{"compound": "Ca2Co6P5", "space_group": "I4/mmm", "method": "r2SCAN + SOC", "magnetocrystalline anisotropy K [MJ/m³]": -0.15, "MAE [meV per magnetic atom]": -0.080}
{"compound": "MnPdCu6", "space_group": "P-6m2", "method": "r2SCAN + SOC", "magnetocrystalline anisotropy K [MJ/m³]": -0.052, "MAE [meV per magnetic atom]": -0.032}
{"compound": "VRh5Pt6", "space_group": "Immm", "method": "r2SCAN + SOC", "magnetocrystalline anisotropy K [MJ/m³]": 0.15, "MAE [meV per magnetic atom]": 0.16}
{"compound": "LiGd4CuO8", "space_group": "Cmmm", "method": "r2SCAN + SOC", "magnetocrystalline anisotropy K [MJ/m³]": 0.0009, "MAE [meV per magnetic atom]": 0.0002}
{"compound": "Ni4IrCu4", "space_group": "I4/mmm", "method": "r2SCAN + SOC", "magnetocrystalline anisotropy K [MJ/m³]": 14.5, "MAE [meV per magnetic atom]": 1.9, "μ₀H_a [T]": 120, "magnetic hardness parameter κ": 14.13, "BH_max limit [kJ/m³]": 18}
{"compound": "Fe5SiB2", "space_group": "I4/mcm", "observed": "magnetic anisotropy constant 0.3 MJ/m³ (roughly, at 300 K, from magnetisation measurements)", "method": "r2SCAN + SOC", "magnetocrystalline anisotropy K [MJ/m³]": -0.73, "MAE [meV per magnetic atom]": -0.072}
{"compound": "CaGd4ON4", "space_group": "I4/m", "method": "r2SCAN + SOC", "magnetocrystalline anisotropy K [MJ/m³]": 0.074, "MAE [meV per magnetic atom]": 0.018}
{"compound": "VCrB3", "space_group": "Cmcm", "method": "r2SCAN + SOC", "magnetocrystalline anisotropy K [MJ/m³]": 0.027, "MAE [meV per magnetic atom]": 0.0068}
{"compound": "VPO4·H2O", "space_group": "C2/c", "method": "r2SCAN + SOC", "magnetocrystalline anisotropy K [MJ/m³]": 0.062, "MAE [meV per magnetic atom]": 0.034}
{"compound": "CoMn3N4", "space_group": "I-42m", "method": "r2SCAN + SOC", "magnetocrystalline anisotropy K [MJ/m³]": -0.19, "MAE [meV per magnetic atom]": -0.026}
{"compound": "Co3Ir", "space_group": "Pmmn", "method": "r2SCAN + SOC", "magnetocrystalline anisotropy K [MJ/m³]": 1.65, "MAE [meV per magnetic atom]": 0.16, "μ₀H_a [T]": 2.6, "magnetic hardness parameter κ": 0.90, "BH_max limit [kJ/m³]": 510}
{"compound": "Mn3VSe8", "space_group": "R-3m", "method": "r2SCAN + SOC", "magnetocrystalline anisotropy K [MJ/m³]": -1.37, "MAE [meV per magnetic atom]": -0.55}